rock-salt lanthanum monotelluride (Fm-3m) by DFT (r2SCAN) → volume 34.2 Å³ per atom [experiment: volume 33.11 Å³/atom (diffraction)]
rock-salt SrO (Fm-3m) by r2SCAN+rVV10 → volume 17.0 Å³ per atom [experiment: volume 17.19 Å³/atom (298 K, diffraction)]
BaAg4As2 (R-3m) by DFT (r2SCAN) → volume 22.2 Å³ per atom
Pd4GaSi (Pmc21) by DFT (r2SCAN) → volume 14.5 Å³ per atom
HfZr4C5 (I4/mmm) by DFT (PBEsol) → volume 12.6 Å³ per atom
MoAl31Bi16Sb16 (C2) by r2SCAN+rVV10 → volume 30.5 Å³ per atom
HfAl7 (Fm-3m) by DFT (r2SCAN) → volume 16.6 Å³ per atom
Ca2Zr7O16 (R-3) by DFT (r2SCAN) → volume 12.4 Å³ per atom
Sc5S7 (C2/m) by r2SCAN+rVV10 → volume 19.1 Å³ per atom
Pr7GaNb8O32 (C2) by DFT (r2SCAN) → volume 13.3 Å³ per atom
skutterudite Co2Sn3Se3 by DFT (r2SCAN) → volume 20.8 Å³ per atom
HfAl (Pnma) by DFT (r2SCAN) → volume 18.7 Å³ per atom